Computed values

lead niobium oxide PbNb2O6 [R3, #146], -0.5% (0001) biaxial strain
functional: PBE
hole effective mass (harmonic mean over directions): 2.175 m0
E_strain: 0.493 meV/atom
mean in-plane stress (negative in compression): -0.935 GPa

cadmium copper oxide CdCu4O5 [I-4m2, #119]
functional: r2SCAN
mean atomic volume: 12.1 A^3/atom

ordered ZnSe0.5Te0.5 [R3m, #160]
functional: r2SCAN
ΔHf: -0.68 eV per atom

cubic perovskite TlCaF3
functional: PET-OMat-S (machine-learned potential)
longitudinal wave velocity of the polycrystalline aggregate: 3.873 km s⁻¹
vt (polycrystal): 2.085 km s⁻¹
Debye temperature from elastic constants: 262.7 K

TiSiC2 [P3m1, #156], -0.8% (11-20) biaxial strain
functional: PBEsol
lowest Γ-point phonon frequency excluding acoustic modes (imaginary reported as negative): 201.5 cm^-1

Zn5S4Se [I-4m2]
functional: PBEsol
mass density: 4.485 g cm⁻³
average nearest-neighbor distance: 2.333 Å
unit cell dimension a: 3.826 Å
unit cell dimension c: 27.02 Å
mean distance between the zinc site and the 4 closest atoms: 2.342 Å

yttrium aluminum nitride YAlN2 [R-3m, #166]
functional: PET-OMat-S (machine-learned potential)
Hill-averaged shear modulus GH: 80.27 GPa
Hill Young's modulus EH: 209.2 GPa
C11: 311.6 GPa
C12: 128.0 GPa
C13: 82.79 GPa
C33: 386.8 GPa

BeLu2P2S [P-6m2, #187]
functional: PET-MAD-S 1.6+D3(BJ) (machine-learned potential)
ΔHf: -1.21 eV per atom

Cu3Ni [Pm-3m]
functional: PBE
electronic DOS in a window of about ±0.2 eV centered on the Fermi energy: 0.525 states/eV per atom
average band velocity magnitude at EF: 4.900 10⁵ m/s

zirconium niobium nitride ZrNbN2 [Imma, #74]
functional: r2SCAN
unit cell dimension a: 6.366 Å
unit cell dimension b: 8.993 Å
unit cell dimension c: 6.357 Å
mass density: 7.744 g cm⁻³
average nearest-neighbor distance: 2.243 Å
shortest Nb–neighbor distance in the first coordination shell: 2.236 Å

holmium nickel boride HoNi4B [P6/mmm, #191]
functional: PBE
mean atomic volume: 12.3 A^3/atom
lab value: volume = 12.37 Å³/atom (300 K, diffraction)

calcium iodide CaI2 [Pnnm, #58]
functional: PBE
calculated bandgap: 3.42 eV
lab value: CaI2 (P-3m1): band gap = 6.0 eV